When Re<sub>3</sub>Fe<sub>3</sub>Pt<sub>2</sub> (space group #38) is calculated with PBE, the magnetic moment is 0.44 μ_B/atom. We ran PBE on orthorhombic tridymite (SiO2) (space group C2221) (+1.2% uniaxial strain along [100]) and found that its frequency of the lowest Γ-point optical mode (negative values denote imaginary frequencies) is 36.40 cm-1, its mean clamped-ion dielectric constant is 2.173 and its isotropically averaged refractive index n(λ → ∞) is 1.474. When unstrained SiO2 (amorphous) is measured, the electronic permittivity is 2.25. When unstrained SiO2 (quartz) is measured, the refractive index is 1.544 (at 589 nm, single tabulated index). We ran PBE on ordered ReSSe<sub>0.5</sub>Te<sub>0.5</sub> (space group #156) and found that its magnetic moment is 0.05 μ_B/atom. When MnVP2 (space group P-3m1) is calculated with r²SCAN, the electronic DOS in a window of about ±0.2 eV centered on the Fermi energy is 0.500 states/eV per atom, the Fermi velocity averaged over the Fermi surface is 3.072 10⁵ m/s, the spin polarization P close to the Fermi level is -17.89 % and the largest atomic spin magnetic moment is 2.298 Bohr magnetons. When Y<sub>3</sub>NiSi<sub>2</sub> (space group #62) is calculated with PBE, the formation energy is -0.77 eV/atom. When InGaAlP<sub>3</sub> (space group #44) is calculated with PET-OMAD-S (machine-learned potential), the frequency of the lowest Γ-point optical mode (negative values denote imaginary frequencies) is 67.99 cm-1. When VAl<sub>2</sub>F<sub>9</sub> (space group #63) is calculated with r²SCAN, the magnetic moment is 0.00 μ_B/atom. When ordered Al<sub>0.75</sub>In<sub>0.25</sub>N (space group #221) (pressurized to 6 GPa) is calculated with LDA, the atomic volume is 9.2 Å3/atom. When Pb2HfZrO6 (space group P4/mmm) (at 8 GPa) is calculated with LDA, the cell parameter a is 4.042 Å, the c-axis lattice parameter is 8.087 Å, the density is 9.803 g/cm3, the average nearest-neighbor distance ⟨d<sub>NN</sub>⟩ is 2.184 Å, the min. Zr–1NN distance is 2.021 Å and the longest Zr–X distance (X = first-shell neighbor) is 2.035 Å. When KFe<sub>2</sub>As<sub>2</sub> (space group #139) is calculated with PBEsol, the magnetic moment is 0.28 μ_B/atom. When AgMg3 (space group P63/mmc) (on the lattice of AgPb3) is calculated with LDA (remark: doubtful), the electronic DOS in a window of about ±0.2 eV centered on the Fermi energy is 0.405 states/eV per atom. When antiperovskite Sc<sub>3</sub>BPb is calculated with PET-OMAD-S (machine-learned potential), the bulk modulus B is 80 GPa. When GeNi<sub>2</sub>O<sub>4</sub> (space group #121) is calculated with AM05, the atomic volume is 12.6 Å3/atom. When PbAl<sub>2</sub>TiO<sub>6</sub> (space group #121) is calculated with LDA, the formation energy is -2.68 eV/atom. We ran PBE on PtSn4 (space group Ccce) and found that its atomic volume is 25.2 Å3/atom. Experimentally, it has a volume of 23.39 Å³/atom (diffraction). When PbMg<sub>5</sub>S<sub>3</sub>Se<sub>3</sub> (space group #8) is calculated with PET-MAD-S 1.6+D3(BJ) (machine-learned potential) (remark: without LO-TO splitting), the highest phonon wavenumber at q = 0 (without LO–TO splitting) is 385 cm-1. We ran r²SCAN on NaTl<sub>2</sub>MnO<sub>3</sub> (space group #136) and found that its magnetic moment is 0.00 μ_B/atom. When MnZrO<sub>3</sub> (space group #161) is calculated with PBE+U, the magnetic moment is 0.00 μ_B/atom. When Al2PAs (space group C2) is calculated with PBE, the hole effective mass (harmonic mean over directions) is 0.287 m_e, the Voigt–Reuss–Hill shear modulus is 43.27 GPa, the Hill-averaged Young's modulus is 108.8 GPa, the isotropic Poisson ratio (VRH) is 0.257 and the Vickers hardness (empirical model) is 6.534 GPa. We ran PBE+U on Li<sub>4</sub>TiV<sub>3</sub>O<sub>10</sub> (space group #115) and found that its cell parameter a is 6.720 Å and its c-axis lattice parameter is 4.565 Å. When sinoite (Si<sub>2</sub>N<sub>2</sub>O) (biaxial ε<sub>∥</sub> = +3%, (001) plane) is calculated with r²SCAN, the frequency of the lowest Γ-point optical mode (negative values denote imaginary frequencies) is 196.6 cm-1. We ran LDA on W<sub>3</sub>N<sub>8</sub> (space group #65) and found that its electronic DOS in a window of about ±0.4 eV centered on the Fermi energy is 0.777 states/eV per atom. We ran WC on wurtzite BAs (space group P63mc) (+2% biaxial strain in the (0001) plane, other dimensions held) and found that its theoretical bandgap energy is 0.96 eV. Experiment gives unstrained BAs (cubic (zinc blende), F-43m) a band gap of 1.82 eV (single crystal, 300 K, UV-visible absorption). We ran r²SCAN on Ba2ZrTiO6 (space group Pmm2) (+0.75% uniaxial strain along [001]) and found that its longest Ba–X distance (X = first-shell neighbor) is 3.021 Å and its average Poisson strain is -0.158 %.